[PET-MAD-S 1.6 (machine-learned potential)] trigonal Mg2PbZn3Te6 (P3m1): formation energy from the elements = -0.68 eV per atom
[PBE] hexagonal CsMgCl3 (P6_3/mmc), (0001) biaxial strain, ε = -1.5%: energy difference ΔE with respect to the unstrained lattice = 2.099 meV/atom, average in-plane stress (σxx + σyy)/2 (tensile > 0) = -0.515 GPa
[AM05] 2H-BaMnO3 (P6_3/mmc), ferromagnetic (0001) planes stacked antiferromagnetically (remark: doubtful: it includes the strain energy of another functional's geometry): energy difference ΔE with respect to the ferromagnetically initialised state = -283.6 meV per Mn atom
[WC] A15 Nb3Ga (Pm-3n): D(E) averaged from about 0.2 eV below to about 0.2 eV above EF = 1.558 states/eV per atom
[PBE+D3(BJ)] orthorhombic Cd2SeSO8 (Amm2), (001) biaxial strain, ε = +1.6%: volume = 14.2 Å³/atom
[PBEsol] low cristobalite (SiO2), ε_[001] = -1.5%, uniaxial: energy difference ΔE with respect to the unstrained lattice = 0.490 meV/atom, uniaxial stress (tension positive) = -0.611 GPa
[PBE] alpha-BiFeO3, at p = 15 GPa: effective mass of electrons = 1.89 m0
[MACE-MPA-0 (machine-learned potential)] tetragonal Sr2SnPbO6 (I4/m) (remark: without LO-TO splitting): top zone-centre optical mode = 671 cm^-1
[PET-OMAD-S (machine-learned potential)] pyrargyrite Ag3SbS3 (R3c): volume = 21.3 Å³/atom; vs observed: volume 21.91 Å³/atom (diffraction)
[PBE] monoclinic Sr2Sn2Se3Te3 (Cm): formation energy from the elements = -0.85 eV per atom
[LDA] SnSSe, ultrathin sheet: in-plane ⟨Y2D⟩ = 68.13 N/m
[r2SCAN] orthorhombic Ti2SeS (Pmc2_1): theoretical energy band gap = 0.00 eV